Computed values

Within PBEsol, Al4SnO8 (C2/m, no. 12) (+0.75% (001) biaxial strain) is found to have a longest center-to-vertex distance in the Al coordination polyhedron of 2.039 Å and an εzz (z normal to the (001) plane) of -0.454 %.
Within PBEsol, Sr2NiCoO6 (P4/mmm, no. 123) (-3.6% (100) biaxial strain) is found to have a unit-cell edge length c of 3.686 Å, a theoretical density of 6.228 g/cm3, a nearest-neighbor distance averaged over all atoms of 1.996 Å, a shortest Ni–neighbor distance in the first coordination shell of 1.843 Å, a longest center-to-vertex distance in the Ni coordination polyhedron of 1.890 Å and an εzz (z normal to the (100) plane) of 3.225 %.
YSc2In2N5 (R-3m, no. 166) (-0.5% (11-20) biaxial strain) was studied in PBEsol, where its mh* (harmonic average over directions) equals 0.411 m_0, its strain energy equals 0.853 meV atom⁻¹ and its mean in-plane stress (negative in compression) equals -2.002 GPa.
NbC (P6_3/mmc, no. 194) was studied in PBE, where its lowest optical-branch frequency at the BZ center (negative for an imaginary mode) equals 235.5 1/cm.
ZrTlAlAs2 (P-4m2, no. 115) was studied in PBEsol, where its N(E) within ~0.2 eV of EF equals 0.743 states/eV per atom.
MnNi2Ge (Fm-3m, no. 225) (in the MnNi2Sb lattice) was studied in r2SCAN, where its N(E) within ~0.2 eV of EF equals 0.714 states/eV per atom, its average Fermi velocity equals 4.074 10⁵ m/s, its spin polarization around the Fermi energy equals -38.94 %, its elastic constant C11 equals 72.47 GPa, its elastic constant C12 equals 84.77 GPa and its elastic constant C44 equals 28.44 GPa.
Within SevenNet-l3i5 (machine-learned potential), B1 SnC is found to have a formation enthalpy of 1.23 eV/atom.
tetradymite-type Sb2SeTe2 (R-3m) (+0.8% biaxial strain in the (0001) plane) was studied in PBE+D3(BJ), where its lattice parameter a equals 4.225 Å, its unit-cell edge length c equals 28.99 Å, its theoretical density equals 6.420 g/cm3, its nearest-neighbor distance averaged over all atoms equals 2.996 Å, its shortest Te–neighbor distance in the first coordination shell equals 2.994 Å and its longest center-to-vertex distance in the Te coordination polyhedron equals 2.994 Å. Experimentally, unstrained Sb2SeTe2 (rhombohedral tetradymite, R-3m) has a = 4.178, c = 29.896 Å (300 K, hexagonal setting, powder XRD).
Within PBEsol, Tl2SnPbI6 (P4/mmm) is found to have a formation enthalpy of -0.60 eV/atom.
Within PBE+D3(BJ), NbW3S7Se (P3m1, no. 156) (+2% strain along the [1-100] axis, no transverse cell relaxation) is found to have a N(E) within ~0.4 eV of EF of 0.191 states/eV per atom, a strain energy of 4.580 meV atom⁻¹ and a uniaxial stress σ (positive in tension) of 4.256 GPa.
Within PBE, HgZnSeTe (R3m, no. 160) (remark: without LO-TO splitting) is found to have a highest Γ-point phonon frequency of 162 1/cm.
Within PBE, TiNbO4 (I-4m2) is found to have a N(E) within ~0.2 eV of EF of 0.583 states/eV per atom, a spin polarization around the Fermi energy of 71.54 % and a maximum spin magnetic moment on a single atom of 0.355 Bohr magnetons.
PdFe (C2/m, no. 12) was studied in PBEsol, where its magnetization M equals 1.59 Bohr magnetons per atom. In the lab, Fe0.5Pd0.5 (alloy, Fm-3m) shows a saturation moment per atom of 1.604 μB.
NaHSO4 (P2_1/c, no. 14) was studied in r2SCAN, where its electron effective mass m* equals 0.55 m_0.
In4As3P (P-43m, no. 215) (+2.4% (001) biaxial strain) was studied in PET-OMat-S (machine-learned potential) (remark: without LO-TO splitting), where its highest Γ-point phonon frequency equals 269 1/cm.
GeIn3SbS7 (P3m1, no. 156) was studied in optB86b-vdW (remark: doubtful: it includes the strain energy of another functional's geometry), where its formation enthalpy equals -0.55 eV/atom.